| compound | space group | case | experiment | theory | remark | result |
|---|---|---|---|---|---|---|
| HfSSe | P3m1, no. 156 | nanosheet, 1L nanosheet | - | r²SCAN | doubtful | electron affinity (EA) 5.02 eV |
| ZrV2CN2 | P3m1, no. 156 | S at the N position (next to 3 V and 3 Zr), 25% S doping | - | optB88-vdW | - | DOS within ~0.4 eV of E_F 0.673 states/eV per atom |
| Zn3SSe2 | P3m1, no. 156 | neutral S monovacancy, 24-atom supercell, referenced to the pure elements | - | GGA-PBE | - | E_form 3.52 eV |
| Cs2AgSbCl6 double perovskite | Fm-3m, no. 225 | - | - | PET-OMAD-S+D3(BJ) (machine-learned potential) | - | ΔH_f -1.42 eV per atom |
| TiNiSi4 | R-3m, no. 166 | - | - | LDA | - | DOS within ~0.2 eV of E_F 0.364 states/eV per atom |
| BaCa2As2 | Cmc2_1, no. 36 | - | - | RPBE | - | electron effective mass 0.36 mₑ |
| rock-salt HfN(001) surface | - | 6.8 Å thick | - | GGA-PBEsol | - | nearest-neighbor distance averaged over all atoms 2.190 Å; film thickness t from the outermost nuclear positions 4.680 Å; shortest interatomic distance d_min 2.122 Å |
| ScN | - | thin film exposing the (001) face, thickness ≈ 14 Å, In substituted for the outermost Sc | - | GGA-PBEsol | - | ionisation energy 4.15 eV |
| InGaAlAs3(11-20) surface | P3m1, no. 156 | 10.4 Å thick | - | LDA | - | ionisation energy 5.23 eV |
| TaSnSe4 | - | nanosheet | - | r²SCAN | - | electron work function 5.34 eV |
| Pt5NiSi3 | Amm2 | - | - | GGA-PBEsol | - | V/N 13.9 Å^3/atom |
| Ba5P4 | Pnma | (001) surface, 8.4 Å film | - | HSE | - | theoretical direct band gap 1.299 eV |
| In | I4/mmm | - | volume = 25.49 Å³/atom (diffraction) | r²SCAN | - | V/N 26.3 Å^3/atom |
| Zn2SeTe | R3m | neutral Se vacancy, 28-atom cell, from the pure elements | - | GGA-PBEsol | - | E_form 3.28 eV |
| AgBiSCl2 | Cmcm | - | - | SevenNet-l3i5+D3(BJ) (machine-learned potential) | - | ΔH_f -0.73 eV per atom |
| 6H-ZnS(10-10) surface | P6_3mc, no. 186 | 4.4 Å thick | - | GGA-PBE | - | E_surf 0.74 J/m² |
| SnSi2Ge3(11-20) surface | P3m1, no. 156 | H-terminated 6.2 Å slab | - | GGA-PBE | - | E_surf with the bulk solid and H2 molecules as reference states 0.210 J/m² |
| K4NaCl5 | C2/m | (100) surface, 19.1 Å film | - | LDA | - | E_surf 0.53 J/m² |
| rock-salt TaC | Fm-3m, no. 225 | O at the C position, sublattice concentration 1/16 | - | GGA-PBE | - | DOS within ~0.4 eV of E_F 0.305 states/eV per atom |
| WMoSe3Te | P3m1, no. 156 | P at the Te position, sublattice concentration 1/4 | - | PET-OMat-S+D3(BJ) (machine-learned potential) | - | substitutional energy 0.05 eV |
| ReAg2Cl6 | R-3, no. 148 | neutral Re monovacancy, 36-atom supercell, referenced to the pure elements | - | GGA-PBEsol | doubtful: it includes the strain energy of another functional's geometry | E_form 1.39 eV |
| Sr2GaAl2Ge | Pmm2, no. 25 | Pb at the Ga position, sublattice concentration 1/4 | - | GGA-PBEsol | - | unit cell dimension a 4.381 Å; lattice constant b 4.710 Å; lattice parameter c 7.565 Å; average nearest-neighbor distance at the 3-coordinate dopant site 2.663 Å; relative change in volume per atom 1.576 % |
| Ge2SSe | Pmc2_1, no. 26 | nanosheet, 2-layer-thick film | - | LDA | doubtful | electron affinity (EA) 3.71 eV |
| ZrBr3 | P6_3/mcm, no. 193 | Ti at the Zr position, 25% Ti doping | - | r2SCAN+rVV10 | doubtful | total magnetization of the cell 0.669 μ_B; largest single-site spin moment (m_max) 0.718 μ_B |